Within r2SCAN, Sr11Ta3O18 (space group P321) is found to have a computed E_gap of 0.58 eV.

Within HSE06, ScPaHf23Si7O64 (space group P1) is found to have a computed E_gap of 4.89 eV.

Li3Zr12O8N8 (space group P2/m) was studied in r2SCAN, where its computed E_gap equals 0.00 eV.

Experimentally, InSe (P63/mmc) has a band gap of 1.27 eV (300 K, optical absorption). beta-InSe (space group P63/mmc) was studied in HSE06, where its computed E_gap equals 1.09 eV.

Sr2PbAl2O3 (space group R32) was studied in r2SCANh, where its computed E_gap equals 1.99 eV.

NaAlSnP2 (space group Pnma) was studied in HSE06, where its computed E_gap equals 1.21 eV.

Within HSE06, CaCd2ZnO4 (space group R-3m) is found to have a computed E_gap of 2.31 eV.

Within HSE06, La2PdO4 (space group I4_1/acd) is found to have a computed E_gap of 1.40 eV.

Experimentally, BaZn(BO3)F (P-6) has an optical gap of 5.56 eV (UV cut-off). BaZn(BO3)F (space group P-6) was studied in r2SCAN, where its computed E_gap equals 4.25 eV.

Within HSE06, Sr5Y2O8 (space group Cmcm) is found to have a computed E_gap of 4.73 eV.

Within HSE06, P2O3 (space group P2_1) is found to have a computed E_gap of 1.87 eV.

Within r2SCANh, KNaGe2O5 (space group P2_1/c) is found to have a computed E_gap of 4.71 eV.

Within HSE06, CdBeO2 (space group I-42d) is found to have a computed E_gap of 2.91 eV.

Rb2NaVSe4 (space group Fddd) was studied in HSE06, where its computed E_gap equals 2.21 eV.

Within HSE06, Na2Si25C24H15I (space group P1) is found to have a computed E_gap of 3.22 eV.

K6Li4Ba5Mg5H30 (space group R-3m) was studied in DD-RSH-CAM with spin-orbit coupling, where its computed E_gap equals 3.29 eV.

Within HSE06, MgNiTi4O10 (space group Pmma) is found to have a computed E_gap of 3.43 eV.

KBa3Sn2TaO10 (space group P4/mmm) was studied in HSE06, where its computed E_gap equals 2.43 eV.

Within r2SCAN, Th2ZrO6 (space group P-3m1) is found to have a computed E_gap of 4.36 eV.

ordered CdSe0.5S0.5 (space group I4_1/amd) was studied in HSE06, where its computed E_gap equals 0.65 eV.

HfGeSe3 (space group R-3) was studied in DD-RSH-CAM with spin-orbit coupling, where its computed E_gap equals 0.87 eV.

Within HSE06, Hf6TeO14 (space group P-1) is found to have a computed E_gap of 4.48 eV.

Within r2SCAN, AgScS2 (space group I-42d) is found to have a computed E_gap of 2.04 eV.

Within r2SCAN+rVV10, CdBeSe2 (space group P4_12_12) is found to have a computed E_gap of 2.37 eV.

Cu2InAlSeS3 (space group P1) was studied in HSE06, where its computed E_gap equals 1.91 eV.

CsVS3 (space group Immm) was studied in HSE06, where its computed E_gap equals 1.47 eV.

Be2Sn3Se3S3Cl4 (space group P-1) was studied in r2SCAN, where its computed E_gap equals 1.26 eV.

LiAsF6 (space group R-3) was studied in G0W0 with spin-orbit coupling, where its computed E_gap equals 11.37 eV.

Within HSE06, Na3SbO (space group P21) is found to have a computed E_gap of 1.32 eV.

Within r2SCAN, CaLaGe3 (space group Fddd) is found to have a computed E_gap of 0.00 eV.

Within HSE06, KBa3MgTa3N8 (space group P21/c) is found to have a computed E_gap of 3.30 eV.

Within HSE06, (H3O)3(NO2)(NO3)4 (space group P63) is found to have a computed E_gap of 4.02 eV.